ordered ZnS0.5Se0.5 [No. 31]
functional: Stillinger-Weber (force field)
softest optical mode frequency at q = 0 (negative if unstable): 78.41 cm^-1

Br8 Li1 Sb1 Sn2 [No. 99]
functional: LDA
remark: doubtful: it includes the strain energy of another functional's geometry
formation energy from the elements: -0.90 eV per atom

Ge1 Mn1 O6 Sr2 [No. 164], in the Sr2PbMnO6 lattice
functional: PBE0
magnetic moment: 0.30 μB/atom

C2 Cr1 Cu1 O6 [No. 148]
functional: PBE+U
cell length a: 4.716 Å
cell parameter along the c axis: 15.48 Å

O2 Si1 [No. 15]
functional: BKS (force field)
remark: doubtful: it relaxed to a cell whose proportions differ from the given one's by over 8%
volume: 13.2 Å³ per atom
experiment: volume 17.22 Å³/atom (diffraction)

As4 Cd1 Ge1 P2 [No. 187], at 6 gigapascals
functional: LAK
electronic density of states near the Fermi level (within about 0.2 eV): 0.269 states/eV per atom

Cu2NiTi3S8 [R-3m], +1.6% biaxial strain in the (0001) plane
functional: PBE
cell length a: 7.104 Å
cell parameter along the c axis: 17.27 Å
mass density: 3.866 g/cm3
mean nearest-neighbour distance: 2.327 Å
distance from titanium to the closest atom in its first coordination shell: 2.444 Å
distance from Ti to its farthest first-shell neighbor: 2.467 Å

IrH3 [R-3c]
functional: SevenNet-l3i5 (machine-learned potential)
formation energy from the elements: 0.30 eV per atom